Y3SnSe2 [C2/c]
functional: DFT (r2SCAN)
K0: 70 GPa

Mg₄HgSe₅ [#160]
functional: hybrid DFT (HSE06)
lattice contribution to the a-axis thermal conductivity at 300 K (HSE06 + BTE): 6.50 W/(m·K)
lattice contribution to the thermal conductivity along b at 300 K (Boltzmann transport, HSE06 hybrid functional): 6.50 W/(m·K)
lattice part of the thermal conductivity parallel to c at 300 K (Boltzmann transport theory, HSE06 hybrid DFT): 1.62 W/(m·K)
phonon MFP at 50% of cumulative κL at 300 K from the HSE06 Boltzmann transport equation: 30.6 nm
directionally averaged lattice thermal conductivity κL of the isotopically pure crystal at 300 K from the HSE06 phonon BTE: 5.12 W/(m·K)
4ph share of the total scattering rate of heat-carrying phonons at 300 K (HSE06 phonon BTE): 21.3 %

chalcopyrite MgSiAs2 [I-42d]
functional: r2SCAN+rVV10
aa component of the lattice thermal conductivity tensor at 300 K (BTE with r2SCAN force constants): 19.67 W/(m·K)
phonon thermal conductivity along b at 300 K from r²SCAN Boltzmann transport calculations: 19.67 W/(m·K)
lattice thermal conductivity along the c axis at 300 K (BTE, r2SCAN): 19.82 W/(m·K)
Λ50 at 300 K (phonon BTE, r2SCAN): 215.2 nm
average lattice thermal conductivity κL at 300 K without isotope scattering (Boltzmann transport equation, r2SCAN): 19.94 W/(m·K)
four-phonon contribution to the total scattering rate of heat-carrying phonons at 300 K (BTE, r2SCAN): 10.7 %

Ti5VFe4 [P4/mmm], u: 4.9, double counting: fixed, bands: r2scan, kelvin: 600
functional: r2SCAN+DMFT at 600 K with U = 4.9 eV and a fixed double counting, paramagnetic, with an assumed rate for phonons
remark: with mostly assumed scattering
DMFT resistivity in the paramagnetic state at 600 K: 56 uOhm cm
S(600 K) from paramagnetic DMFT: -4 μV/K

indium monotelluride [#140]
functional: DFT-PBEsol
volume: 30.4 A^3/atom
experiment: InTe (Fm-3m): volume 29.22 Å³/atom (diffraction)

Gd₃Ni₇B₂ [#194]
functional: Meep, on r2SCAN
wire-grid polarizer extinction ratio at 365 nm: 28.8 dB
pass-axis transmittance of the wire grid at 365 nm: 66 %

Zn4BeS5 [I-4], (120) surface
functional: DFT (r2SCAN)
ionization potential: 6.41 eV

Cu₂MoO₅ [#12]
functional: HSE06, on the structure from r2SCAN
electronic dielectric constant: 4.05